Computed values

At the optB88-vdW level, B3Mo (space group R-3m) shows a density of states within about 0.2 eV of the Fermi level of 0.120 states/eV per atom.
At the r2SCAN level, AgCdCuSnTe4 (space group I-4) (in the unit cell of AgCuZnSnTe4) (remark: without LO-TO splitting) shows a top optical phonon of 197 cm-1.
According to PBEsol+DMFT, 2H-NbSe2 (+1.5% equibiaxial strain in (0001)) has a largest lasting moment of a d shell in the paramagnet of 0.306 μB, a largest instantaneous moment of a d shell of 1.715 μB and a mass enhancement of the quasiparticles of 1.220.
According to LDA, KSSb (space group P2_1/m) has a volume of 32 Å³/atom.
At the optB88-vdW level, Ni3SeO5 (space group R3) shows a density of states within about 0.4 eV of the Fermi level of 0.645 states/eV per atom, a spin polarisation near the Fermi level of -0.66 % and a largest spin moment on one atom of 0.399 μB.
According to PBEsol, ZrGa2Ge (space group I4/mmm) has a bulk modulus of 107 GPa.
According to evGW0@r²SCAN, SSeW (space group P-3m1) has a calculated band gap of 1.4 eV. In experiments on SSeW (P3m1), the optical gap is 1.89 eV (film, 1 layer, 4 K, reflectance contrast and photoluminescence).
According to HSE06, Li2S2ScSe2Tl (space group P1) (remark: without LO-TO splitting) has a top optical phonon of 349 cm-1.
According to r²SCAN+rVV10, Ge2P2Sr (space group C2/m) has a density of states within about 0.4 eV of the Fermi level of 0.077 states/eV per atom.
According to HSE06, Br4HfI2Rb2 (space group C2/m) has an energy of formation of -1.7 eV/atom.
At the r²SCAN+D3(BJ)-ATM level, CsRbTeZn (space group I-4m2) shows a mean electronic relative permittivity of 5.751, a long-wavelength refractive index (mean over directions) of 2.398 and a birefringence (extraordinary less ordinary index) of 0.000.
At the AM05 level, HfN6NbTi4 (space group P4/mmm) shows a calculated band gap of 0.0 eV.
At the SevenNet-l3i5 (machine-learned potential) level, Al7As3Bi2P2 (space group R3m) shows an energy of formation of -0.3 eV/atom.
At the r²SCAN+rVV10 level, BeCl4Cu2 (space group I-42m) (P = 16 GPa) shows a volume of 15 Å³/atom.
According to PBEsol, AgTi3 (space group Pm-3n) (-3% equibiaxial strain in (001)) has a density of states within about 0.2 eV of the Fermi level of 1.182 states/eV per atom, an energy relative to the unstrained cell of 26.16 meV/atom and a mean in-plane stress, positive in tension of -9.056 GPa.
At the PET-OMat-S (machine-learned potential) level, InLa2 (space group I4/mmm) shows a volume of 31 Å³/atom.
According to r2SCAN, Ge4SSe3 (space group Pmmm) (remark: without LO-TO splitting) has a top optical phonon of 192 cm-1.
According to r2SCAN, Sc3Se2S2 (space group C2/m) (+3% biaxial strain in the (001) plane) has a longest distance from S to its first shell of neighbours of 2.684 Å and a strain normal to the (001) plane of -1.377 %.
At the HSE06 level, Cu3VY2 (space group R-3m) shows an energy of formation of -0.1 eV/atom.
At the PET-OMAD-S (machine-learned potential) level, CdHg2S3 (space group I-4m2) shows an elastic constant C44 of 23.84 GPa, a Poisson's ratio (Hill average) of 0.383, a longitudinal speed of sound in a polycrystal of 3.436 km/s, a transverse speed of sound in a polycrystal of 1.497 km/s and an elastic Debye temperature of 171.9 K.
According to HSE06, AsNb8P7 (space group Cmm2) (+0.8% equibiaxial strain in (010)) has a density of states within about 0.4 eV of the Fermi level of 0.137 states/eV per atom, an energy relative to the unstrained cell of 2.061 meV/atom and a mean in-plane stress, positive in tension of 2.558 GPa.
At the PET-OMAD-S (machine-learned potential) level, chalcopyrite As2MgSn shows a highest zone-centre vibration of the computed cell of 280.5 cm⁻¹.
According to PBEsol, Br4CsH2Rb (space group I422) (in the unit cell of CsRbH2Cl4) has a mean electronic relative permittivity of 3.197, a long-wavelength refractive index (mean over directions) of 1.788 and a birefringence (extraordinary less ordinary index) of -0.184.
According to r²SCAN+D3(BJ)-ATM, NbO5V (space group Ama2) (+3.6% equibiaxial strain in (001)) has an energy relative to the unstrained cell of 8.573 meV/atom and a mean in-plane stress, positive in tension of 1.979 GPa.